crystal, space group, functional, cell volume per atom [Å³ per atom], measured
trigonal Al3 Cu2, P3̄m1, SOGGA11, 16, -
zircon scandium vanadate, -, PBEsol+U, 12, "volume = 11.79 Å³/atom (296 K, diffraction)"
Mg3Au2In, P4/mmm, DFT-PBEsol, 19, -
Ta8Zn, I4/mmm, PET-OMat-S (machine-learned potential), 18, -
stannite CZTS, -, PET-MAD-S 1.6 (machine-learned potential), 20, "Cu2ZnSnS4 (I-4): volume = 20.02 Å³/atom (293 K, diffraction)"
orthorhombic Co1 Ga1 Sn1, Ima2, DFT-PBEsol, 16, -
monoclinic Cu8 Ru1, C2/m, MACE-MPA-0 (machine-learned potential), 12, -
AgCu2, P-3m1, DFT-PBEsol, 13, -
tetragonal Ge1 Hf2 Nb1, P4/mmm, DFT-PBEsol, 18, -
monoclinic Bi1 In1 Pd2 Sn1, C2/m, DFT (r2SCAN), 23, -
monoclinic Al1 As2 Ga2 In1 Sb2, Cm, DFT-PBEsol, 27, -
orthorhombic Ba1 F6 Pb1 Sr1, Imm2, DFT (r2SCAN), 18, -
Co2AgSn4, R-3m, DFT (r2SCAN), 20, -
tetragonal Mn4 Nb5 W1, P4/mmm, DFT (r2SCAN), 15, -
orthorhombic F6 Ta1 Zn1, Immm, DFT (r2SCAN), 16, -
In3AsSb2, Cmc21, PET-OMat-S (machine-learned potential), 28, -